First-principles data

| Formula | Space group | System | Method | Result | lab value |
|---|---|---|---|---|---|
| MoRe3S4Te4 | R3m | As substituting for Te (next to 3 Re), 1 in 8 | GGA-PBE | cell parameter a 7.179 Å; lattice parameter c 17.73 Å; average distance from the dopant site to its 3 nearest neighbors 2.621 Å; atomic volume change ΔΩ/Ω$_0$ -0.748 % | - |
| wurtzite zinc sulphide | - | - | GGA-PBE | cell parameter a 3.846 Å; lattice parameter c 6.308 Å; ρ$_{calc}$ 4.004 g/cm3; mean NN distance 2.357 Å; shortest nearest-neighbor distance 2.357 Å | a = 3.82, c = 6.26 Å (wurtzite 2H, synthetic), density = 4.09 g/cm³ (wurtzite 2H, X-ray density) |
| IrO$_4$W | #65 | - | GGA-PBE | cell parameter a 6.603 Å; b-axis lattice constant 6.759 Å; lattice parameter c 3.048 Å; ρ$_{calc}$ 10.74 g/cm3; mean NN distance 1.987 Å; shortest nearest-neighbor distance 1.942 Å | - |
| MgO$_2$Zn | #166 | F substituting for O (F$_{\mathrm{O}}$), in-plane biaxial strain of -1.5%, (0001) orientation (pseudocubic {111}), 1-in-26 substitution | GGA-PBEsol | cell parameter a 2.962 Å; lattice parameter c 14.90 Å; average distance from the dopant site to its 6 nearest neighbors 2.232 Å; atomic volume change ΔΩ/Ω$_0$ 1.085 % | - |
| calcium disilicide (CaSi$_2$) | - | (11$\bar{2}$0)-oriented film, ~8 Å thick | GGA-PBE | cell parameter a 4.927 Å; b-axis lattice constant 6.738 Å; mean NN distance 2.654 Å; z$_{max}$ − z$_{min}$ of the atomic positions 6.371 Å | - |
| NiAs-type CrSb | P63/mmc | - | LDA | cell parameter a 3.896 Å; lattice parameter c 5.616 Å; ρ$_{calc}$ 7.816 g/cm3; mean NN distance 2.652 Å; shortest nearest-neighbor distance 2.652 Å | a = 4.11, c = 5.47 Å (NiAs type, composition may deviate from nominal), density = 7.11 g/cm³ |
| AsCd$_2$P$_3$Sn$_2$ | #5 | Se substituting for P (Se$_{\mathrm{P}}$) (site 1 of 2), 16.7% Se doping | r²SCAN | cell parameter a 13.34 Å; b-axis lattice constant 6.043 Å; lattice parameter c 6.040 Å; average distance from the dopant site to its 4 nearest neighbors 2.740 Å; atomic volume change ΔΩ/Ω$_0$ 3.634 % | - |
| fcc sodium | - | - | r²SCAN | cell parameter a 5.324 Å; ρ$_{calc}$ 1.012 g/cm3; mean NN distance 3.764 Å; average bond length from Na to its 12 closest atoms 3.764 Å | a = 5.35 Å (fcc, 78 K, induced by deformation at -253 C); Na (Im-3m): density = 966 kg/m³ |
| hexagonal tungsten mononitride | #187 | - | r²SCAN | cell parameter a 2.857 Å; lattice parameter c 2.900 Å; ρ$_{calc}$ 16.03 g/cm3; mean NN distance 2.196 Å; shortest nearest-neighbor distance 2.196 Å | a = 2.893, c = 2.826 Å (simple hexagonal, 298 K), density = 15940 kg/m³ (hexagonal) |
| As$_2$Ga$_3$P | #119 | - | r²SCAN | cell parameter a 3.958 Å; lattice parameter c 16.76 Å; ρ$_{calc}$ 4.933 g/cm3; mean NN distance 2.413 Å; shortest nearest-neighbor distance 2.386 Å | - |
| yttrium antimonide (YSb) | #216 | - | r²SCAN | cell parameter a 6.940 Å | - |
| ScGaAl2N4 | Pmm2 | Cd substituting for Al (site 3 of 4), 25% Cd | GGA-PBEsol | cell parameter a 4.299 Å; b-axis lattice constant 4.311 Å; lattice parameter c 8.657 Å; average distance from the dopant site to its 6 nearest neighbors 2.239 Å; atomic volume change ΔΩ/Ω$_0$ 6.433 % | - |
| Ge3Si3N8 | P-6 | Ga substituting for Si, 1 in 6 | LDA | cell parameter a 7.845 Å; lattice parameter c 2.994 Å; average distance from the dopant site to its 4 nearest neighbors 1.868 Å; atomic volume change ΔΩ/Ω$_0$ 2.235 % | - |
| tin(IV) sulfide (SnS$_2$) | #227 | - | GGA-PBEsol | cell parameter a 10.36 Å; ρ$_{calc}$ 4.375 g/cm3; mean NN distance 2.572 Å; shortest nearest-neighbor distance 2.572 Å | SnS2 (hexagonal, P-3m1): density = 4.5 g/cm³ |
| hcp strontium | - | - | GGA-PBEsol | cell parameter a 4.181 Å; lattice parameter c 6.912 Å; ρ$_{calc}$ 2.780 g/cm3; mean NN distance 4.181 Å; average bond length from Sr to its 12 closest atoms 4.199 Å | a = 4.28, c = 7.05 Å (β, hP2, above 213 °C), density = 2.55 g/cm³ (hcp, 521 K, X-ray) |
| FeB-type manganese monoboride | #62 | - | GGA-PBEsol | cell parameter a 5.365 Å; b-axis lattice constant 2.962 Å; lattice parameter c 4.073 Å; ρ$_{calc}$ 6.747 g/cm3; mean NN distance 1.969 Å; shortest nearest-neighbor distance 1.798 Å | a = 5.539, b = 2.962, c = 4.127 Å (single crystal, 295 K, single-crystal X-ray diffraction, on the paper's own axes), density = 6.2 g/cm³ (288 K) |
| SnSi3C4 | P-43m | Ga substituting for Si, 1 in 12 | GGA-PBEsol | cell parameter a 4.541 Å; atomic volume change ΔΩ/Ω$_0$ 1.202 % | - |
| As$_3$Ga$_2$In$_3$P$_2$ | #160 | - | r²SCAN | cell parameter a 4.134 Å; lattice parameter c 50.90 Å | - |
| S$_2$Te$_2$WZr | #187 | Se substituting for Te (Se$_{\mathrm{Te}}$), substitution level 1/8 | rVV10 | cell parameter a 3.582 Å; lattice parameter c 13.08 Å; average distance from the dopant site to its 3 nearest neighbors 2.586 Å; atomic volume change ΔΩ/Ω$_0$ -1.141 % | - |
| BaCCd$_2$Te | #156 | Br substituting for Te (Br$_{\mathrm{Te}}$), substitution level 1/6 | GGA-PBE | cell parameter a 4.360 Å; lattice parameter c 8.118 Å; average distance from the dopant site to its 7 nearest neighbors 3.403 Å; atomic volume change ΔΩ/Ω$_0$ 0.439 % | - |
| Pb$_2$SSe | #123 | Cl substituting for S (Cl$_{\mathrm{S}}$), substitution level 1/8 | GGA-PBEsol | cell parameter a 4.259 Å; lattice parameter c 6.025 Å; average distance from the dopant site to its 6 nearest neighbors 3.154 Å; atomic volume change ΔΩ/Ω$_0$ 0.779 % | - |
| wurtzite aluminum arsenide | - | Si substituting for Al (Si$_{\mathrm{Al}}$), 6.25% Si doping | GGA-PBE | cell parameter a 4.048 Å; lattice parameter c 6.644 Å; average distance from the dopant site to its 4 nearest neighbors 2.468 Å; atomic volume change ΔΩ/Ω$_0$ -0.042 % | - |
| M-yttrium tantalate | #15 | Mg substituting for Y (Mg$_{\mathrm{Y}}$), substitution level 1/4 | r²SCAN | cell parameter a 6.959 Å; b-axis lattice constant 10.92 Å; lattice parameter c 5.015 Å; average distance from the dopant site to its 8 nearest neighbors 2.356 Å; atomic volume change ΔΩ/Ω$_0$ -1.756 % | - |
| MnBr2 | - | sheet | GGA-PBE | cell parameter a 3.886 Å; z$_{max}$ − z$_{min}$ of the atomic positions 3.018 Å | - |
| Pt2Al3 | P-3m1 | Ni substituting for Pt, 1 in 12 | GGA-PBEsol | cell parameter a 4.186 Å; lattice parameter c 5.169 Å; average distance from the dopant site to its 11 nearest neighbors 2.631 Å; atomic volume change ΔΩ/Ω$_0$ -1.103 % | - |
| Ge$_2$Mg$_6$Si | #71 | Sb substituting for Ge (Sb$_{\mathrm{Ge}}$), 25% Sb doping | GGA-PBEsol | cell parameter a 4.534 Å; b-axis lattice constant 6.427 Å; lattice parameter c 13.58 Å; average distance from the dopant site to its 8 nearest neighbors 2.913 Å; atomic volume change ΔΩ/Ω$_0$ 3.102 % | - |
| NbO$_6$ScSr$_2$ | #123 | - | GGA-PBE | cell parameter a 4.072 Å; lattice parameter c 8.197 Å; ρ$_{calc}$ 4.997 g/cm3; mean NN distance 2.147 Å; average bond length from Sr to its 12 closest atoms 2.895 Å | - |
| manganese(II) titanate-I | - | Sb substituting for Ti (Sb$_{\mathrm{Ti}}$), substitution level 1/8 | GGA-PBE | cell parameter a 5.195 Å; lattice parameter c 14.35 Å; average distance from the dopant site to its 6 nearest neighbors 2.148 Å; atomic volume change ΔΩ/Ω$_0$ 2.208 % | - |
| t-zirconium dioxide | - | Hf substituting for Zr (Hf$_{\mathrm{Zr}}$), substitution level 1/8 | r²SCAN | cell parameter a 3.598 Å; lattice parameter c 5.219 Å; average distance from the dopant site to its 4 nearest neighbors 2.051 Å; atomic volume change ΔΩ/Ω$_0$ -0.415 % | - |
| BaN$_2$Si | #14 | C substituting for N (C$_{\mathrm{N}}$) (4-fold site), substitution level 1/16 | GGA-PBE | cell parameter a 6.453 Å; b-axis lattice constant 7.683 Å; lattice parameter c 5.686 Å; average distance from the dopant site to its 2 nearest neighbors 1.837 Å; atomic volume change ΔΩ/Ω$_0$ 0.869 % | - |
| ScAlN2 | P3m1 | - | GGA-PBEsol | cell parameter a 3.311 Å; lattice parameter c 15.47 Å | - |
| CsCdF3 | R-3m, rhombohedral | Au replacing Cd (Au_Cd), 14.3% Au-doped, at a (111) biaxial strain of +3% (ordered structure's axes) | GGA-PBE | cell parameter a 6.641 Å; lattice parameter c 7.738 Å; average distance from the dopant site to its 6 nearest neighbors 2.346 Å; atomic volume change ΔΩ/Ω$_0$ 0.638 % | - |